First-principles data

Task: estimate the DFT (r2SCAN) result for pyrite-type NiAs2 (Pa-3).
Answer: volume 15.8 Å³ per atom
Measurements on NiAs2 (Pa-3) find a volume of 16.01 Å³/atom (diffraction).

Task: estimate the hybrid DFT (HSE06) result for orthorhombic ordered Cd0.75Zn0.25S (Pmn2_1).
Answer: calculated band gap 2.38 eV

Q: What does r2SCAN+rVV10 give for Cs2LiSbBr6 (Fm-3m)?
A: The depth of the self-trapped hole's level is 1.26 eV and the hole self-trapping energy is 0.522 eV.

Task: estimate the DFT (r2SCAN) result for tetragonal BaLa2ZnO5 (I4/mcm).
Answer: bulk modulus 118 GPa